Computed values

Formula	Space group	Case	Method	Volume [Å³ per atom]	experimental value
akimotoite (MgSiO3)	R-3	-	PET-OMat-S+D3(BJ) (machine-learned potential)	8.9	volume 8.75 Å³/atom (diffraction)
GdTaO4	P2/c	-	DFT (PBE)	12.9	volume 12.61 Å³/atom (diffraction)
In2GaP3	#44	-	r2SCAN meta-GGA	23.8	-
Li2TaSe2	#115	-	DFT-LDA	19.1	-
InSe (indium(II) selenide)	#140	-	DFT (PBEsol)	26.5	-
ordered GaTe0.5Se0.5	#164	+3.6% (0001) biaxial strain	PBEsol+D3(BJ)	27.4	-
TiTa7Al2C6	#156	-1% (0001) biaxial strain	DFT (PBEsol)	12.4	-
TiN (titanium(III) nitride)	#216	-	DFT (PBEsol)	11.8	TiN (Fm-3m): volume 9.51 Å³/atom (diffraction)
CdSn2Se2Te	C2	C2 order with 50% unlike pairs	PET-OMat-S (machine-learned potential)	28.4	-
BaPbZr2O6	I4mm	+0.8% biaxial strain in the (001) plane	DFT (PBEsol)	14.7	-
B2 nickel monoaluminide	-	+1.5% (111) biaxial strain	DFT (PBE)	12.4	unstrained NiAl (Pm-3m): volume 11.96 Å³/atom (diffraction)
PbAu2ZrSe4	#44	-	DFT (PBE)	27.1	-
ordered Mg0.25Zn0.75O	#121	-	TPSS	12.1	-
CdZnTe2	P-4m2	-	r2SCAN meta-GGA	31.8	-
InB3N4	Pmm2	-	PBE+D3(BJ)	11.2	-
NbZr3Si4	Pmmm	-	DFT (PBEsol)	17.3	-
HfTiWC	#187	-	DFT (PBEsol)	14.8	-
Ti2Nb2CN3	#47	+2% (100) biaxial strain	PET-OMAD-S (machine-learned potential)	10.4	-
Cu2PbO2	C2/c	-2.25% biaxial strain in the (010) plane	DFT (PBE)	15.5	unstrained Cu2PbO2 (C2/c): volume 15.08 Å³/atom (diffraction)
Mn2GeB	#31	-	DFT (PBEsol)	10.8	-
Ru4HfZrSi4	#123	-	DFT (PBEsol)	15.2	-
PdZnAl4	#97	+1.2% (100) biaxial strain	DFT (PBE)	16.4	-
Cs2LiGaBr6	#123	-	SevenNet-l3i5 (machine-learned potential)	33.9	-
Pb4SSe2Te	#6	-	rev-vdW-DF2	30.2	-